Comparing methods with experiment: volume

Na3Sb (P63/mmc)
- calculated, HSE06+D3: 26.56 Å³/atom
- measured: 29.48 Å³/atom (diffraction)

AuCu3-type YPd3
- calculated, PBE0: 17.2 Å³/atom
- calculated, r2SCAN: 17.17 Å³/atom
- calculated, HSE06: 17.19 Å³/atom
- calculated, PBE: 17.59 Å³/atom
- calculated, PBEsol: 16.69 Å³/atom
- measured: 16.83 Å³/atom (diffraction)
- measured: 16.89 Å³/atom (diffraction)
- measured: 16.74 Å³/atom (diffraction)

C28H16S2 (P21/c)
- calculated, r²SCAN+D3(BJ): 9.871 Å³/atom
- calculated, rVV10: 9.91 Å³/atom
- calculated, HSE06+D3(BJ): 9.906 Å³/atom
- calculated, PET-OMAD-S+D3(BJ) (machine-learned potential): 9.47 Å³/atom
- measured: 10.14 Å³/atom (113 K, diffraction)

hexagonal K2SiF6 (P63mc)
- calculated, PBE: 15.07 Å³/atom
- calculated, HSE06: 14.54 Å³/atom
- measured: 14.16 Å³/atom (diffraction)